| crystal | symmetry | system | method | remark | result | experiment |
|---|---|---|---|---|---|---|
| monoclinic Co<sub>2</sub>GeS<sub>2</sub>Se | No. 4 | - | PBEsol | - | ΔH<sub>f</sub> -0.48 eV atom⁻¹ | - |
| Ruddlesden-Popper Sr<sub>2</sub>MnO<sub>4</sub> | - | neutral O vacancy defect (next to 1 Mn), 28-site supercell | WC | doubtful: the moment doesn't fit the electron count, so bands are partly filled on this k-mesh | computed widest band gap in the vicinity of the Fermi level 0.332 eV; computed gap between the highest occupied and lowest unoccupied levels 0.000 eV | - |
| α-platinic oxide | No. 164 | free-standing 2D crystal, 4L | r2SCAN | - | directional harmonic mean hole mass ⟨1/m<sub>h</sub>*⟩⁻¹ 1.989 m_0 | - |
| LaLu5Al2O12 | Cm | - | r2SCAN | - | average volume per atom 12.9 A^3/atom | - |
| ZnSiSe3 | R3c | (11-20) surface, 6.5 Å film | PBE | doubtful: the cells may differ in a second way, such as a distortion that only some of them made, so their differences needn't come from the stated change | E<sub>vac</sub> − E<sub>CBM</sub> 4.82 eV | - |
| rhombohedral NbSiC<sub>2</sub> (11-20) | No. 160 | 4.8 Å slab | PBEsol | - | work function φ 4.34 eV | - |
| orthorhombic MoW<sub>3</sub>S<sub>8</sub> | No. 44 | Re-on-W substitution (site 1 of 2), 1/6 substitution | GFN1-xTB (tight binding) | doubtful: it relaxed to a cell whose proportions differ from the given one's by over 8% | computed widest band gap in the vicinity of the Fermi level 0.427 eV; computed gap between the highest occupied and lowest unoccupied levels 0.000 eV | Mo0.25W0.75S2 (alloy, P63/mmc): band gap = 2.27 eV (1 layer, 300 K, scanning tunnelling spectroscopy) |
| monoclinic Si<sub>5</sub>C<sub>3</sub>Ge<sub>2</sub> (100) | No. 5 | 11.4 Å slab | LDA | doubtful: it includes the strain energy of another functional's geometry | surface energy σ 1.99 J/m² | - |
| monoclinic In<sub>5</sub>P<sub>2</sub>AsSb<sub>2</sub> (010) | No. 8 | 8.7 Å slab | PBEsol | - | E<sub>vac</sub> − E<sub>CBM</sub> 3.93 eV | - |
| O1-cobalt(IV) oxide | - | free-standing 2D crystal, 5L | PBE+D3(BJ) | - | average nearest-neighbor distance ⟨d<sub>NN</sub>⟩ 1.877 Å; thickness t measured between outermost atomic centres 19.63 Å; average layer spacing d<sub>avg</sub> 4.436 Å | - |
| tetragonal YScN<sub>2</sub> (110) | No. 123 | 9.5 Å slab | HSE03 | - | E<sub>vac</sub> − E<sub>VBM</sub> 3.60 eV | - |
| beta-disilver telluride (010) | - | 9.1 Å slab | PBE | - | E<sub>vac</sub> − E<sub>CBM</sub> 4.13 eV | - |
| beta-Sn3N4 | P63/m | (0001) surface, 8.7 Å film | HSE06 | - | computed smallest valence-to-conduction band gap at the same k-point 0.859 eV | bulk Sn3N4 (Fd-3m): band gap = 1.6 eV (powder, soft X-ray absorption and emission spectroscopy) |
| rutile-type silicon(IV) oxide (100) | - | 10.6 Å slab | PBE | - | E<sub>vac</sub> − E<sub>CBM</sub> 4.03 eV | SiO2 (phase not stated): electron affinity = 0.9 eV |
| 1T-platinum disulphide | - | free-standing 2D crystal, 4L | HSE06@PBE | - | computed band-gap energy 1.00 eV | PtS2 (P-3m1): optical gap = 1.6 eV (nanostructure, 1 layer) |
| WC-type molybdenum mononitride (11-20) | No. 187 | 5.7 Å slab | PBE | - | electronic density of states near the Fermi level (within about 0.2 eV) 0.473 states/eV per atom | - |
| tetragonal MgTiCu<sub>2</sub> (110) | No. 123 | 4.4 Å slab | PBE | - | computed band-gap energy 0.00 eV | - |
| CuPt-ordered InGaAs2 | R3m | Sn substituting for As (next to 1 Ga and 3 In), 1 in 14 | PBEsol | - | unit-cell parameter a 4.165 Å; c-axis lattice parameter 20.72 Å; average distance from the impurity site to the 4 nearest atoms 2.673 Å; ΔV<sub>atom</sub>/V<sub>atom</sub> 1.562 % | - |
| rhombohedral InGaSeTe | No. 160 | free-standing 2D crystal, layer number N = 1 | LDA | doubtful | E<sub>vac</sub> − E<sub>VBM</sub> 5.56 eV | - |
| Ni2PI | Cm | (010) surface, 3.7 Å film | PBE | - | electronic density of states near the Fermi level (within about 0.2 eV) 0.445 states/eV per atom | - |
| rhombohedral GST-124 | No. 160 | free-standing 2D crystal, layer number N = 1 | LDA | doubtful | E<sub>vac</sub> − E<sub>CBM</sub> 4.46 eV | - |
| rock-salt titanium(III) nitride (001) | No. 225 | 10.5 Å slab | LDA | - | surface energy σ 1.75 J/m² | - |
| VRuCoNiSi8 | Cm | - | PBE | - | average distance from Ru to its 8 nearest neighbors 2.502 Å; average distance from V to its 8 nearest neighbors 2.514 Å | - |
| tetragonal scheelite BiVO4 | I41/a | Cl substituting for O, 3.12% Cl | r2SCAN | - | total spin moment per cell 1 Bohr magnetons | - |
| trigonal Nb<sub>6</sub>C<sub>2</sub>N | No. 149 | - | optB88-vdW | - | electronic density of states near the Fermi level (within about 0.4 eV) 0.433 states/eV per atom; ΔE<sub>mix</sub> vs. P-31m Nb<sub>2</sub>N and P-31m Nb<sub>2</sub>C -10.79 meV/atom | - |
| rhombohedral AlBAs<sub>2</sub> (11-20) | No. 160 | 5.6 Å slab | PBE | - | work function φ 4.99 eV | - |
| VTaC2 | R-3m | (10-10) surface, 5.2 Å film | rev-vdW-DF2 | doubtful: it includes the strain energy of another functional's geometry | surface energy σ 3.75 J/m² | - |
| HfSSe | P21/m | sheet, 2 layers | HSE06@PBE | - | computed band-gap energy 1.62 eV | - |
| YAlO3 | R-3c | - | PBE | - | average volume per atom 10.4 A^3/atom | YAlO3 (P63/mmc): volume = 12.34 Å³/atom (diffraction) |
| tetragonal BaLiAgGeSe<sub>4</sub> | No. 82 | neutral Li vacancy defect, 32-site supercell | PBEsol | - | computed widest band gap in the vicinity of the Fermi level 0.596 eV; computed gap between the highest occupied and lowest unoccupied levels 0.000 eV | - |
| Ti3NiSi4 | Pm | Ge substituting for Si (10-fold site), 25% Ge | PBEsol | - | electronic density of states near the Fermi level (within about 0.4 eV) 0.549 states/eV per atom | - |
| MnFe2Co | P3m1 | (11-20) surface, 4.9 Å film | PBEsol | doubtful: the cells may differ in a second way, such as a distortion that only some of them made, so their differences needn't come from the stated change | electronic density of states near the Fermi level (within about 0.2 eV) 2.008 states/eV per atom | - |